{"formula": "Fe6GaSb3", "sg": "P4/mmm", "xc": "r²SCAN", "ρ_calc [g cm⁻³]": 7.66, "energy of cohesion [eV per atom]": 3.75, "DOS at the Fermi level [per eV per atom]": 0.51}
{"formula": "15R-silicon carbide", "measured": "SiC (3C, F-43m): smallest direct gap 6.0 eV (298 K)", "xc": "evGW0 from r2SCAN", "evGW0 direct band gap [eV]": 4.72}
{"formula": "stannite-type copper zinc germanium sulfide", "measured": "band gap 2.25 eV (stannite, 300 K, direct)", "xc": "HSE06", "calculated direct band gap [eV]": 1.64, "calculated band-gap energy (incl. SOC) [eV]": 1.63}
{"formula": "K27Li4NaSi32", "sg": "R3", "xc": "r²SCAN", "magnetization M [μ_B/atom]": 0.00}
{"formula": "dysprosium aluminate perovskite", "xc": "r2SCAN+rVV10", "electron effective mass for density of states calculations [m_e]": 2.92, "DOS effective mass m_d* for holes [m_e]": 3.67, "closest approach in energy of the next band to the lowest conduction band in the vicinity of the CBM [eV]": 0.17, "effective electron mass m_n* in the direction of lowest mass [m_e]": 0.95, "heaviest principal electron mass [m_e]": 4.25, "abs(E_c↑ − E_c↓) [eV]": 0.00}
{"formula": "PtZn2", "sg": "Cmmm", "xc": "r2SCAN+rVV10", "shear elastic modulus [GPa]": 52, "Young's modulus of elasticity [GPa]": 141}
{"formula": "ilmenite-type LiTaO3", "sg": "R-3", "case": "(0001) surface", "xc": "r2SCAN+rVV10", "surface energy [J m⁻²]": 0.47}
{"formula": "CoNi3GaGe3", "sg": "Pm", "xc": "r²SCAN", "ρ_calc [g cm⁻³]": 8.23, "energy of cohesion [eV per atom]": 4.37, "DOS at the Fermi level [per eV per atom]": 0.307}
{"formula": "BiGeISe2", "sg": "P63mc", "xc": "r2SCAN+D4", "exfoliation energy normalised by in-plane area [meV/Å^2]": 12.8}
{"formula": "AlBr6La", "sg": "C2/c", "xc": "an estimate of Ce³⁺'s light (r2SCAN+U ΔSCF and a learned potential's force constants, scaled to measurement)", "predicted energy of the 5d–4f luminescence of Ce³⁺ [eV]": 3.38}
{"formula": "Au2CMo2O2", "sg": "P-3m1", "xc": "r²SCAN", "ρ_calc [g cm⁻³]": 11.50, "energy relative to the most stable decomposition products [meV per atom]": 53, "energy of cohesion [eV per atom]": 5.38, "DOS at the Fermi level [per eV per atom]": 0.16}
{"formula": "Cu2TeS3", "sg": "Cc", "xc": "r2SCAN+rVV10", "volume [Å^3/atom]": 19.8}
{"formula": "Ca2SnTe3", "sg": "P-3m1", "case": "H at an interstitial site (H_{i})", "xc": "the study of a defect (r2SCAN+rVV10, against HSE06's band edges)", "formation energy of the defect with the Fermi level at mid-gap, under growth conditions that favour it [eV]": 1.58}
{"formula": "marcasite cobalt disulfide", "measured": "CoS2 (Pa-3): saturation moment per atom 0.2933 μB (single crystal, 4.2 K, magnetization)", "xc": "r2SCAN+rVV10", "remark": "the magnetic order is undecided", "magnetization M [μ_B/atom]": 0.00}
{"formula": "Li3N8O8Zr12", "sg": "R-3m", "xc": "r²SCAN", "volume [Å^3/atom]": 11.9}
{"formula": "Mo2Rh", "sg": "P21/m", "xc": "r²SCAN", "magnetization M [μ_B/atom]": 0.00}
{"formula": "CrBO3", "sg": "R-3c", "case": "(10-14) surface, slab: large", "xc": "the study of adsorption in HSE06 (starting from r2SCAN's structures)", "NH3 adsorption energy (HSE06) [eV]": -1.57}
{"formula": "Ca4GeSi(010) surface", "sg": "Pmc21", "xc": "r²SCAN", "E_ads of NH2 (r2SCAN) [eV]": -1.08}
{"formula": "Ag3As2Cs7I6Rb2", "sg": "R-3m", "case": "neutral I-site vacancy (V_{I}), I-rich", "xc": "r2SCAN+rVV10", "defect formation energy [eV]": 3.74}
{"formula": "AgB3O5", "sg": "P-62c", "xc": "r²SCAN", "ρ_calc [g cm⁻³]": 3.16, "energy relative to the most stable decomposition products [meV per atom]": 53, "energy of cohesion [eV per atom]": 6.10}
{"formula": "NaYO2 (sodium yttrium oxide)", "sg": "P63/mmc", "xc": "HSE06", "calculated direct band gap [eV]": 5.67, "calculated band-gap energy (incl. SOC) [eV]": 5.51, "ρ_calc [g cm⁻³]": 4.26, "energy relative to the most stable decomposition products [meV per atom]": 33}
{"formula": "B6Ga", "sg": "R-3m", "xc": "r²SCAN", "enthalpy of formation [eV per atom]": 0.14}
{"formula": "Li2N2Ti", "sg": "Ibca", "xc": "r²SCAN", "enthalpy of formation [eV per atom]": -1.25}
{"formula": "CdHg5Li12O24Si6", "sg": "Pm", "xc": "r²SCAN", "ρ_calc [g cm⁻³]": 5.45, "energy relative to the most stable decomposition products [meV per atom]": 11, "energy of cohesion [eV per atom]": 4.65}
{"formula": "Ba2IrO4", "sg": "C2/c", "xc": "r²SCAN", "bulk modulus K [GPa]": 90}
{"formula": "F5K2OSb(0001) surface", "sg": "P31", "xc": "r2SCAN+rVV10", "surface energy [J m⁻²]": 0.30}
{"formula": "NaAgMgSnO4", "sg": "P21/c", "case": "(302) surface", "xc": "r2SCAN+rVV10", "surface energy [J m⁻²]": 1.15}
{"formula": "AcN3Zr2", "sg": "Immm", "xc": "r²SCAN", "enthalpy of formation [eV per atom]": -1.70}
{"formula": "Re3V2W3Zr4(02-21) surface", "sg": "R-3m", "xc": "r²SCAN", "surface energy [J m⁻²]": 3.17}
{"formula": "N4Si2W", "sg": "P63/mmc", "xc": "the study of doping limits (r2SCAN+rVV10, against HSE06's band edges)", "p-type Fermi level limit above E_v [eV]": -1.33, "n-type dopability limit below the conduction-band minimum (CBM) [eV]": 0.27}
{"formula": "C5Ta4Ti2", "sg": "C2/m", "case": "dilute Cu impurity", "xc": "r²SCAN", "enthalpy of dissolution per Cu atom [eV]": 3.56, "E_sol(Cu) at the solubility limit [eV]": 3.56, "lattice volume change per dissolved copper atom [Å3]": -0.7, "excess of the dissolution enthalpy at saturation over its element-referenced value [eV]": 0.00}
{"formula": "BGe2Ir6", "sg": "P-62m", "xc": "r²SCAN", "volume [Å^3/atom]": 13.4}